First-principles data

PBEsol+D3 run on Cd3ZnS4 (space group #166) finished: atomic volume = 18.3 Å3/atom
r²SCAN run on Cd2Zr3O8 (space group C2/m), +1% biaxial strain in the (010) plane finished: atomic volume = 14.5 Å3/atom
r²SCAN run on Mg2Al2FeS6 (space group #12) finished: atomic volume = 17.5 Å3/atom
PBEsol run on Co6NiTa2Sn2 (space group #156) finished: atomic volume = 13.4 Å3/atom
MACE-MPA-0 (machine-learned potential) run on Ba3Lu2O6 (space group #139) finished: atomic volume = 18.4 Å3/atom
PBEsol run on rutile WO2 (space group P42/mnm), -1% biaxial strain in the (100) plane finished: atomic volume = 10.8 Å3/atom; vs observed: unstrained WO2 (P21/c): volume = 11.09 Å³/atom (diffraction)
HSE06 run on Os2B3 (space group #194) finished: atomic volume = 9.4 Å3/atom
MACE-MPA-0 (machine-learned potential) run on BaCaMnCoO5 (space group #139) finished: atomic volume = 13.1 Å3/atom
HSEsol run on TiCoCuZn (space group #216) finished: atomic volume = 12.8 Å3/atom
r2SCAN+D3(BJ) run on PtTeSe (space group P-3m1) finished: atomic volume = 22.7 Å3/atom
SOGGA run on FeSeO (space group #14), at p = 10 GPa finished: atomic volume = 11.0 Å3/atom
SevenNet-l3i5 (machine-learned potential) run on Sc4RuCo (space group #97), at p = 8 GPa finished: atomic volume = 18.1 Å3/atom
HSE06 run on RuCu2Al3 (space group #164) finished: atomic volume = 13.1 Å3/atom
MACE-MPA-0 (machine-learned potential) run on LaYTa2O8 (space group C2), +2% biaxial strain in the (001) plane finished: atomic volume = 13.6 Å3/atom
r²SCAN run on BaAu2SiS3Se (space group #1), P1-ordered, unlike-pair fraction 40% finished: atomic volume = 25.5 Å3/atom
mBEEF run on MgLa2TiO6 (space group R-3) finished: atomic volume = 12.2 Å3/atom; vs observed: MgLa2TiO6 (P21/c): volume = 12.10 Å³/atom (diffraction)
HSE06 run on SrCaAs4 (space group C2/m) finished: atomic volume = 24.8 Å3/atom
HSE03 run on VRe (space group #74) finished: atomic volume = 13.7 Å3/atom
HSE06 run on CsCuO (space group #139) finished: atomic volume = 25.0 Å3/atom; vs observed: CsCuO (Ama2): volume = 25.60 Å³/atom (diffraction)
PBEsol run on Sr4Hg3Ga (space group Pmm2) finished: atomic volume = 31.5 Å3/atom
SevenNet-l3i5 (machine-learned potential) run on Ag3Mn3VS8 (space group #166), (0001) plane strained biaxially by +0.75% finished: atomic volume = 18.9 Å3/atom
r²SCAN run on In2AlP3 (space group #12), (001) plane strained biaxially by +2.25% finished: atomic volume = 20.1 Å3/atom
rev-vdW-DF2 run on AlSnTe3 (space group #162) finished: atomic volume = 32.4 Å3/atom
PET-OMat-S (machine-learned potential) run on Nb4P5 (space group #87), (001) plane strained biaxially by +0.5% finished: atomic volume = 17.4 Å3/atom
r²SCAN run on Cs3RhClF5 (space group Cm) finished: atomic volume = 27.4 Å3/atom
PBEsol run on Ag4Au5Cu (space group P2/m) finished: atomic volume = 16.3 Å3/atom
HSE06 run on BeAl2P2 (space group #194) finished: atomic volume = 16.9 Å3/atom
r²SCAN run on KAgTlAlS4 (space group #82) finished: atomic volume = 26.1 Å3/atom
PBEsol run on Sr4GaSi3 (space group #25), +1% axial strain in the [001] direction finished: atomic volume = 27.8 Å3/atom
PET-OMat-S (machine-learned potential) run on CrPt4PdP (space group #123) finished: atomic volume = 15.3 Å3/atom
r2SCAN+D3(BJ) run on As4Se2S3 (space group #15), -1.2% axial strain in the [100] direction finished: atomic volume = 25.3 Å3/atom
PET-OMat-S (machine-learned potential) run on V2CoMg (space group #216) finished: atomic volume = 13.8 Å3/atom